W3MoSe6Te2 (Pmm2) (+5.4% shear strain between [010] and [001]) was studied in GW (G₀W₀@PBE), where its calculated minimum direct energy gap equals 1.138 eV.
When InP (F-43m) is measured, the band gap is 1.35 eV (300 K). cubic indium monophosphide (F-43m) was studied in PBEsol, where its calculated minimum direct energy gap equals 0.566 eV.
Within HSE06@PBE, Au2 Ge1 O2 (C2/c) is found to have a calculated minimum direct energy gap of 1.560 eV.
When SiC (cubic, F-43m) is measured, the smallest direct gap is 6.0 eV (300 K). Within LDA, 2H-SiC (P63mc) is found to have a calculated minimum direct energy gap of 3.938 eV.
In experiments on AgGaS2 (I-42d), the band gap is 2.73 eV. Within PBEsol, tetragonal silver gallium disulfide is found to have a calculated minimum direct energy gap of 0.954 eV.
Pb2MoO5 (C2/m) (+3% uniaxial strain along [100]) was studied in HSE06@PBE, where its calculated minimum direct energy gap equals 4.192 eV.
Measurements on unstrained BaZrO3 (cubic perovskite, Pm-3m) find a smallest direct gap of 4.89 eV (UV-visible transmittance). Within GLLB-SC, cubic BaZrO3 (Pm-3m) (+2% biaxial strain in the (111) plane) is found to have a calculated minimum direct energy gap of 5.967 eV.
Within PBE+D3, ordered Mg0.5Cd0.5GeO3 (R3) (at 6 GPa) is found to have a calculated minimum direct energy gap of 2.841 eV.
Within PBE, C2 N2 Se2 Sr1 (C2/c) (constrained to the SrC2N2S2 lattice) is found to have a calculated minimum direct energy gap of 3.245 eV.
Within LDA, InGaAl2N4 (P-6m2) (at 8 GPa) is found to have a calculated minimum direct energy gap of 2.058 eV.
Within PBE, LaYAl2O6 (R32) (-1.5% biaxial strain in the (0001) plane) is found to have a calculated minimum direct energy gap of 4.589 eV.
S1 Se2 Zn3 (P3m1) was studied in GW (G₀W₀@PBE), where its calculated minimum direct energy gap equals 2.487 eV.